First-principles data

* iron cobalt aluminum silicide (Fe4Co8Al3Si) (space group Pm-3m): PET-OMat-S (machine-learned potential) (remark: without LO-TO splitting) highest zone-center phonon 365 cm-1
* scandium indium tin selenide (Sc3In3SnSe8) (space group R-3m): SG4 computed band gap 0.0 eV
* UBiTe (space group P4/nmm), +3% biaxial strain in the (001) plane: PET-OMat-S (machine-learned potential) volume 31 Å³/atom
* copper mercury gallium sulfide (Cu2HgGa2S5) (space group Cm): MACE-MPA-0 (machine-learned potential) formation energy -0.5 eV/atom
* LiN3 (space group R-3m), +3.38% shear strain between [0001] and [1-100]: GW (G0W0 from r2SCAN) computed smallest direct gap 7.730 eV
* AgZn5Ga4 (space group R-3m): hybrid DFT (HSE06) computed band gap 0.0 eV
* 1T-SiTe2 (space group P-3m1): DFT (LDA) volume 27 Å³/atom
* Zr3Pt2S7Se3 (space group P3m1): r2SCAN+D3(BJ) volume 22 Å³/atom
* KLaTi2O6 (space group C2/m): DFT (r2SCAN) formation energy -3.3 eV/atom
* tetragonal KMnF3 (space group I4/mcm), -3% uniaxial strain along [001]: hybrid DFT (HSE06) (remark: not the ground state) largest spin moment on one atom 4.648 μB [observed: unstrained KMnF3 (Pnma): ordered moment = 4.8 μB (for Mn, 10 K, neutron powder diffraction)]
* sodium oxide (Na2O) (space group Pnma): LAK median energy of the optical transitions 7.628 eV
* Cd3HgSSe3 (space group Pm): PET-OMAD-S (machine-learned potential) volume 27 Å³/atom
* Ba2CaB2Se6 (space group C2/m): GLLB-SC hole mass (harmonic mean over directions) 0.657 m_e
* CrAl3 intermetallic (space group I4/mmm), +2% uniaxial strain along [001], other dimensions held: MACE-MPA-0 (machine-learned potential) (remark: not the ground state) energy relative to the unstrained cell 2.918 meV/atom, uniaxial stress, positive in tension 3.156 GPa
* La4Ge2SSe (space group Imma), Imma order with 46% unlike pairs: DFT-PBEsol formation energy -1.5 eV/atom
* C4H4GaI3N2 (space group P-1), -3.6% biaxial strain in the (010) plane: HSE06+D3(BJ) (remark: doubtful) electron effective mass 3.83 m_e
* Ir7Ni intermetallic (space group Fm-3m), +1.5% uniaxial strain along [110]: PET-OMat-S (machine-learned potential) energy relative to the unstrained cell 4.313 meV/atom, uniaxial stress, positive in tension 6.370 GPa
* MnFeCo3Ni3 intermetallic (space group Cccm), -1% biaxial strain in the (001) plane: DFT (r2SCAN) volume 11 Å³/atom
* ordered Ta0.5Nb0.5C (space group P-6m2), at 5 GPa: SCAN computed band gap 0.0 eV
* Fe4PdAl5 intermetallic (space group P4/mmm): MACE-MPA-0 (machine-learned potential) formation energy -0.4 eV/atom
* Pt3AuZn4 intermetallic (space group P4/mmm): MACE-MPA-0 (machine-learned potential) shear modulus (Hill average) 50.37 GPa, Young's modulus (Hill average) 136.2 GPa, elastic constant C11 236.2 GPa, elastic constant C12 102.0 GPa, elastic constant C13 130.5 GPa, elastic constant C33 185.1 GPa
* Ga4Al3InAs6Sb2 (space group Cm): DFT-PBEsol volume 25 Å³/atom
* titanium scandium bromide (TiScBr6) (space group R-3): SevenNet-l3i5 (machine-learned potential) volume 29 Å³/atom
* Cd2Zn3S3Te2 (space group R3m), on the lattice of Mg2Zn3S3Te2: hybrid DFT (HSE06) computed smallest direct gap 1.369 eV
* Ti3Cu4 intermetallic (space group I4/mmm), +2.4% biaxial strain in the (001) plane: EAM (force field) volume 15 Å³/atom [observed: unstrained Ti3Cu4 (I4/mmm): volume = 13.86 Å³/atom (diffraction)]
* indium bromide (InBr) (space group Cmcm), -3% biaxial strain in the (010) plane: AM05 (remark: without LO-TO splitting) highest zone-center phonon 86 cm-1
* cadmium mercury zinc selenide (Cd2Hg2ZnSe5) (space group I-4m2), -2% uniaxial strain along [001]: N12 energy relative to the unstrained cell 1.063 meV/atom, uniaxial stress, positive in tension -0.549 GPa
* niobium platinum sulfide (NbPt3S8) (space group P-3m1), +2.4% biaxial strain in the (0001) plane: r2SCAN+D3(BJ) strain normal to the (0001) plane -3.556 %
* In4SnC2S (space group P-6m2): TM density of states within about 0.2 eV of the Fermi level 0.195 states/eV per atom
* C2H3InClN (space group P21/m), at 0.5 GPa: TPSS electron effective mass 0.11 m_e
* TiTaFePt intermetallic (space group F-43m), on the lattice of TiTaFeCo: DFT (r2SCAN) elastic Debye temperature 278.2 K
* RhCo5 intermetallic (space group P-62m): DFT (r2SCAN) elastic constant C13 141.8 GPa, elastic constant C33 419.1 GPa, elastic constant C44 90.60 GPa, largest spin moment on one atom 1.936 μB, Poisson's ratio (Hill average) 0.331, longitudinal speed of sound in a polycrystal 6.006 km/s